Task: estimate the optB88-vdW result for arsenolamprite (As) (remark: doubtful: the gap is so narrow that the bands may be crossed or inverted).
Answer: theoretical smallest direct gap 0.057 eV
Measurements on it find a band gap of 0.29 eV (quoted from a scanning tunnelling study).

Task: estimate the DFT-r2SCAN result for RuPt in P-6m2.
Answer: formation energy 0.14 eV/atom

Task: estimate the DFT-PBE result for Bi2AlRuO6 in R-3.
Answer: magnetic moment 0.10 μB/atom

Q: What does DFT-PBE give for the (11-20) surface of L11 PtCu in R-3m (5.5 Å film) (remark: doubtful: the k-mesh, or the interpolation on it, may be too coarse)?
A: The density of states within about 0.2 eV of the Fermi level is 0.723 states/eV per atom.

Q: What does DFT-PBEsol give for LiGeTaO5 in C2/c?
A: The volume is 12.6 Å³/atom.
When it is measured, the volume is 12.53 Å³/atom (293 K, diffraction).

Task: estimate the DFT-PBEsol result for YAlN2 (11-20) in R3m (film 6.8 angstroms in thickness).
Answer: electron affinity 2.17 eV

Task: estimate the PBE+D3(BJ) result for WMoTeSSe2 in Pm.
Answer: formation energy -0.59 eV/atom

Task: estimate the RPBE+D3 result for KInTe2 (101) in I4/mcm (film 11.4 angstroms in thickness).
Answer: ionization potential 4.73 eV